Simulation summary

crystal, space group, system, method, remark, result, expt.
MoSe2, -, "sheet, +2% uniaxial strain in its plane, at right angles to a shortest lattice vector, other dimensions held", DFT (PBEsol), -, ionization potential 5.41 eV, -
SiO2, P6422, -1% uniaxial strain along [11-20], PET-OMAD-S (machine-learned potential), -, cell volume per atom 13.8 Å3/atom, unstrained SiO2 (P6222): volume 13.23 Å³/atom (diffraction)
monoclinic yttrium scandium indium nitride (YSc₂InN₄), P2/m, +1.5% biaxial strain in the (001) plane, LAK, -, theoretical VBM–CBM gap 1.41 eV, -
cubic perovskite CsMgF₃, -, -, DFT (PBEsol), -, cell volume per atom 14.6 Å3/atom, -
WSeTe, -, sheet, DFT (PBEsol), -, theoretical E_g (direct) 1.499 eV, -
SnCd3Se2Te2, C2/m, -, MACE-MPA-0 (machine-learned potential), -, VRH shear modulus G 18.46 GPa; E_VRH 46.47 GPa, -
hexagonal ordered Hf₀.₅Zr₀.₅N, P-6m2, -, DFT (r2SCAN), doubtful, average band velocity magnitude at E_F 4.795 10⁵ m/s, -
rhombohedral ordered BiSbS₁.₅Se₁.₅, R3m, at 4 GPa, r2SCAN+D3(BJ), -, cell volume per atom 24.4 Å3/atom, -